{"formula": "trigonal Hg₃S₂Se", "sg": "P3m1, no. 156", "case": "at 2 gigapascals", "xc": "PBE", "remark": "without LO-TO splitting", "ω_max(Γ) [1/cm]": 267}
{"formula": "monoclinic GeHfSiZr", "sg": "Pm, no. 6", "xc": "PET-MAD-S 1.6 (machine-learned potential)", "remark": "without LO-TO splitting", "ω_max(Γ) [1/cm]": 338}
{"formula": "TiSi", "sg": "Cmmm", "xc": "PBE", "remark": "without LO-TO splitting", "ω_max(Γ) [1/cm]": 352}
{"formula": "LiNb2O5", "sg": "Pnma", "xc": "CHGNet 0.3.0 (machine-learned potential)", "remark": "without LO-TO splitting", "ω_max(Γ) [1/cm]": 636}
{"formula": "ruthenium (Ru)", "case": "+1% biaxial (0001) strain at constant perpendicular cell length", "xc": "PET-OMat-S (machine-learned potential)", "remark": "without LO-TO splitting", "ω_max(Γ) [1/cm]": 237}
{"formula": "S", "sg": "P3221", "case": "+1.5% biaxial strain in the (0001) plane", "xc": "rev-vdW-DF2", "remark": "without LO-TO splitting", "ω_max(Γ) [1/cm]": 478, "expt.": "unstrained S (Fddd): highest zone-centre phonon = 476.8 cm⁻¹ (vibrational spectroscopy below 20 K)"}
{"formula": "CrB-type calcium monosilicide", "case": "at 4 gigapascals", "xc": "PBEsol", "remark": "without LO-TO splitting", "ω_max(Γ) [1/cm]": 412, "expt.": "CaSi (Cmcm): highest zone-centre phonon = 355.9 cm⁻¹ (film, micro-Raman at room temperature)"}
{"formula": "GdYP2", "sg": "R-3m", "xc": "PET-OMat-S (machine-learned potential)", "remark": "without LO-TO splitting", "ω_max(Γ) [1/cm]": 292}
{"formula": "hcp silver", "sg": "P6₃/mmc, no. 194", "xc": "EAM (force field)", "remark": "without LO-TO splitting", "ω_max(Γ) [1/cm]": 169}
{"formula": "cubic BiCl₆K₂Tl", "sg": "Fm-3m, no. 225", "xc": "PBEsol", "remark": "without LO-TO splitting", "ω_max(Γ) [1/cm]": 269}
{"formula": "orthorhombic B₃GaN₂P₂", "sg": "Imm2, no. 44", "case": "(010) plane strained biaxially by -0.8%", "xc": "GFN1-xTB (tight binding)", "remark": "without LO-TO splitting", "ω_max(Γ) [1/cm]": 1224}
{"formula": "rhombohedral silver tantalate (AgTaO₃)", "sg": "R-3c, no. 167", "xc": "PBEsol", "remark": "without LO-TO splitting", "ω_max(Γ) [1/cm]": 903}
{"formula": "β-nickel monoaluminide", "case": "cell parameters taken from RuAl", "xc": "LDA", "remark": "without LO-TO splitting", "ω_max(Γ) [1/cm]": 232}
{"formula": "orthorhombic CrMo₂N₃", "sg": "Cmc2₁, no. 36", "xc": "PET-OMat-S (machine-learned potential)", "remark": "without LO-TO splitting", "ω_max(Γ) [1/cm]": 624}
{"formula": "trigonal C₃Si₂Ti", "sg": "P3m1, no. 156", "xc": "PBEsol", "remark": "without LO-TO splitting", "ω_max(Γ) [1/cm]": 864}
{"formula": "orthorhombic O₄TiW", "sg": "Cmmm, no. 65", "xc": "PBE", "remark": "without LO-TO splitting", "ω_max(Γ) [1/cm]": 653}
{"formula": "alpha-cristobalite silica", "sg": "P4₁2₁2, no. 92", "case": "shear strain of +0.75% between the [110] and [001] directions", "xc": "PBEsol", "remark": "without LO-TO splitting", "ω_max(Γ) [1/cm]": 1177, "expt.": "unstrained SiO2 (P41212): highest zone-centre phonon = 1196 cm⁻¹ (powder, infrared spectroscopy)"}
{"formula": "ZnLa2P2Te", "sg": "P-6m2", "case": "-0.75% biaxial strain in the (0001) plane", "xc": "PBE", "remark": "without LO-TO splitting", "ω_max(Γ) [1/cm]": 419}
{"formula": "orthorhombic Cd₃Hg₃Se₈Zn₂", "sg": "Cmm2, no. 35", "case": "(001) plane strained biaxially by +1.6%", "xc": "PET-OMat-S (machine-learned potential)", "remark": "without LO-TO splitting", "ω_max(Γ) [1/cm]": 189}
{"formula": "hexagonal CuIn₃S₃Te₂", "sg": "P-62m, no. 189", "xc": "PBE", "remark": "without LO-TO splitting", "ω_max(Γ) [1/cm]": 348}
{"formula": "monoclinic Mo₃N₄W", "sg": "C2/m, no. 12", "xc": "PET-MAD-S 1.6 (machine-learned potential)", "remark": "without LO-TO splitting", "ω_max(Γ) [1/cm]": 629}
{"formula": "ZrWN", "sg": "Cm", "xc": "PET-MAD-S 1.6 (machine-learned potential)", "remark": "without LO-TO splitting", "ω_max(Γ) [1/cm]": 620}
{"formula": "tetragonal HfO₆Pb₂Zr", "sg": "P4/mmm, no. 123", "case": "at 4 gigapascals", "xc": "MACE-MPA-0 (machine-learned potential)", "remark": "without LO-TO splitting", "ω_max(Γ) [1/cm]": 769}
{"formula": "monoclinic BGa₇N₈", "sg": "Pm, no. 6", "xc": "PBEsol", "remark": "without LO-TO splitting", "ω_max(Γ) [1/cm]": 785}
{"formula": "hexagonal Pb₂Y", "sg": "P6/mmm, no. 191", "xc": "PET-MAD-S 1.6 (machine-learned potential)", "remark": "without LO-TO splitting", "ω_max(Γ) [1/cm]": 91}
{"formula": "tetragonal C₂TaTi", "sg": "P4/mmm, no. 123", "xc": "MACE-MPA-0 (machine-learned potential)", "remark": "without LO-TO splitting", "ω_max(Γ) [1/cm]": 588}
{"formula": "zinc-blende ZnO", "case": "+3% strain along [111], no Poisson relaxation", "xc": "PBEsol", "remark": "without LO-TO splitting", "ω_max(Γ) [1/cm]": 361, "expt.": "ZnO (P63mc): highest zone-centre phonon = 552 cm⁻¹ (the silent B1 mode, at 10 K, by inelastic neutron scattering, on a single crystal)"}
{"formula": "rhombohedral C₂Si₃", "sg": "R-3m, no. 166", "xc": "PBEsol", "remark": "without LO-TO splitting", "ω_max(Γ) [1/cm]": 1018}
{"formula": "orthorhombic IrRuSi₂", "sg": "Pmn2₁, no. 31", "xc": "MACE-MPA-0 (machine-learned potential)", "remark": "without LO-TO splitting", "ω_max(Γ) [1/cm]": 422}
{"formula": "monoclinic strontium carbide (SrC₂)", "sg": "C2/c, no. 15", "case": "cell parameters taken from CaC₂", "xc": "PET-OMAD-S+D3(BJ) (machine-learned potential)", "remark": "without LO-TO splitting", "ω_max(Γ) [1/cm]": 1912, "expt.": "unstrained SrC2 (I4/mmm): highest zone-centre phonon = 1847 cm⁻¹ (powder, Raman)"}
{"formula": "Ba2ZrSnO6", "sg": "P4/mmm", "xc": "SevenNet-l3i5 (machine-learned potential)", "remark": "without LO-TO splitting", "ω_max(Γ) [1/cm]": 725}
{"formula": "tetragonal PbTiO3", "sg": "P4mm", "case": "-1.6% uniaxial strain along [001]", "xc": "PET-OMat-S (machine-learned potential)", "remark": "without LO-TO splitting", "ω_max(Γ) [1/cm]": 747, "expt.": "unstrained PbTiO3 (tetragonal, P4mm): highest zone-centre phonon = 794 cm⁻¹ (single crystal, A1(LO3) mode, Raman)"}